- As1 Th1 (#225): DFT-LDA bulk modulus 114 GPa; vs expt.: bulk modulus 118 GPa (high-pressure X-ray diffraction)